cubic YGa2 in Fd-3m; MACE-MPA-0 (machine-learned potential); mean atomic volume: 20 A^3/atom; vs measured: YGa2 (P6/mmm): volume = 21.10 Å³/atom (diffraction)
orthorhombic Hf4ZrTiN2 in Cmmm, m/n superlattice, m = 2, n = 2; DFT (r2SCAN); mean atomic volume: 17 A^3/atom
TiSiO4 in I41/amd; DFT-PBEsol; mean atomic volume: 10 A^3/atom
monoclinic Hf2WAl2Ga in C2/m; DFT (r2SCAN); mean atomic volume: 17 A^3/atom